Computed values

Measurements on ZnTe (F-43m) find a volume of 28.22 Å³/atom (diffraction). Calculations on sphalerite zinc telluride with RPBE yield a volume of 30.7 Å³ per atom.
With revTPSS, we obtain for Fe6Ge3LiSi [R3m] (remark: doubtful: it includes the strain energy of another functional's geometry) a formation enthalpy of -0.25 eV atom⁻¹.
With GW (G0W0 from PBEsol), we obtain for Na2HgO2 [I4/mmm] (+2.4% shear strain between [100] and [001]) a calculated Eg^dir of 3.626 eV.
Calculations on O6Pb2SnZr [P4mm] with PET-MAD-S 1.6 (machine-learned potential) yield a volume of 14.2 Å³ per atom.
With DFT (PBEsol), we obtain for CuIrMo2 [Pmm2] (at a pressure of 8 GPa) a volume of 13.6 Å³ per atom.
In experiments on CdTe (F-43m), the bulk modulus is 42.4 GPa. With PBE+D3(BJ), we obtain for zinc-blende CdTe [F-43m] a bulk modulus K of 40 GPa.
Calculations on AsGaInP [P3m1] ((0001)-plane biaxial strain: +1.2%) with DFT (PBEsol) yield a strain along the (0001) plane normal of -0.567 %.
With DFT (PBE), we obtain for cobalt(II) selenide (CoSe) [P6_3/mmc] (uniaxial strain ε = -1.2% along [0001]) a mean density of states in a window of roughly ±0.2 eV centred on EF of 0.897 states/eV per atom.
Calculations on Ga2Li2Sr [I4/mmm] ((001)-plane biaxial strain: +1%) with DFT (PBE) yield a softest optical mode frequency at q = 0 (negative if unstable) of 77.32 1/cm.
With TPSS, we obtain for B1 hafnium nitride ((001)-plane biaxial strain: +2.4%) a mean density of states in a window of roughly ±0.2 eV centred on EF of 0.306 states/eV per atom and a mean Fermi speed of 10.64 10⁵ m/s.
Calculations on Mg2O3Zn [P-3m1] (+1% biaxial strain parallel to (11-20), zero out-of-plane strain) with WC yield an electron effective mass m* of 0.30 m_0.
Calculations on GeSi5C5Sn [Pm] (+2% biaxial strain in the (001) plane, other dimensions held) with PBE+D3(BJ) yield a calculated electronic band gap of 0.00 eV.
Calculations on cadmium aluminate (CdAl2O4) [Pnma] with MACE-MPA-0 (machine-learned potential) yield a volume of 10.8 Å³ per atom.
Calculations on GeMg2N4Si [Pc] (uniaxial strain ε = +1% along [100]) with DFT (LDA) yield a harmonic average of the effective mass of holes over crystal directions of 1.562 m_0, an energy difference ΔE with respect to the unstrained lattice of 0.860 meV per atom and a longitudinal stress in uniaxial tension (+) or compression (−) of 2.651 GPa.
With DFT (PBE), we obtain for AlCHfSi [R3m] a volume of 14.4 Å³ per atom.
With MACE-MPA-0 (machine-learned potential), we obtain for ordered AgGa0.25Al1.75 [R3m] a volume of 19.2 Å³ per atom.
With PW91, we obtain for NbO4Si [Cmmm] a calculated electronic band gap of 0.00 eV.
With DFT (LDA), we obtain for lithium iron nitride (Li3FeN2) [Ibam] (uniaxial strain ε = +2.4% along [010]) a mean density of states in a window of roughly ±0.4 eV centred on EF of 0.433 states/eV per atom, a spin polarization ratio near the Fermi energy of -8.66 % and a highest spin magnetic moment among all atomic sites of 0.174 μB.
With DFT (PBE), we obtain for Li2MgO8P2Pb [P-3] (remark: without LO-TO splitting) a highest Γ-point phonon frequency of 1024 1/cm.
With PET-MAD-S 1.6 (machine-learned potential), we obtain for CuAu-type copper indium telluride an E − E(I-42d) of 0.750 meV per atom.
Measurements on InRbS2 (C2/c) find a volume of 29.33 Å³/atom (diffraction). Calculations on InRbS2 [I4/mcm] with DFT (r2SCAN) yield a volume of 27.7 Å³ per atom.
Calculations on Ruddlesden–Popper La2Na2O10Ti3 with DFT (LDA) yield a harmonic average of the effective mass of holes over crystal directions of 1.579 m_0.
Measurements on KI (Fm-3m) find an electronic permittivity of 2.69 (NaCl type) and a refractive index of 1.677 (rock-salt). With DFT (PBEsol), we obtain for rock-salt potassium iodide a ⟨ε∞⟩ of 2.949, an orientationally averaged refractive index in the long-wavelength limit of 1.717 and an optical birefringence (extraordinary minus ordinary) of 0.000.
Calculations on AlC2GeHf4 [P-6m2] with PET-OMat-S (machine-learned potential) yield an arithmetic mean of the Voigt and Reuss shear moduli of 97.12 GPa, a VRH-averaged elastic modulus E of 237.1 GPa, an elastic constant C11 of 270.7 GPa, an elastic constant C12 of 85.54 GPa, an elastic constant C13 of 77.39 GPa and an elastic constant C33 of 252.9 GPa.
Calculations on Ti2Nb3CrN6 [P3m1] (-1% uniaxial strain along [11-20]) with DFT (PBEsol) yield a mean ε_trans of 0.308 %.
With PBE+D3(BJ), we obtain for NbReS2Se2 [P3m1] a density ρ of 7.314 g/cm³, an average nearest-neighbor distance of 2.467 Å, an a-axis lattice constant of 3.320 Å, a c lattice constant of 11.92 Å and a ⟨dNN⟩ (Re site, 6-fold coordination) of 2.459 Å.
With DFT (LDA), we obtain for bismuth-IV a mean density of states in a window of roughly ±0.2 eV centred on EF of 0.555 states/eV per atom.
Calculations on Al5Nb [P6_322] with AM05 yield a volume of 16.0 Å³ per atom.
With DFT (r2SCAN), we obtain for B1 germanium carbide an elastic constant C44 of 158.7 GPa, a Poisson's ratio νH in the Hill approximation of 0.213, a longitudinal wave speed cL in a polycrystal of 7.193 km s⁻¹, a shear sound speed (polycrystalline) of 4.342 km s⁻¹ and a Debye temperature from elastic constants of 657.6 K.
Calculations on lead metaantimonate (PbSb2O6) [P-31m] with RPBE yield an electron effective mass m* of 0.41 m_0.
With BLYP, we obtain for MoNbSi4 [Amm2] a mean density of states in a window of roughly ±0.2 eV centred on EF of 0.597 states/eV per atom.
Calculations on Ni3O6Se [R3] with hybrid DFT (HSE06) (remark: not the ground state) yield a net magnetization of 0.60 μB/atom.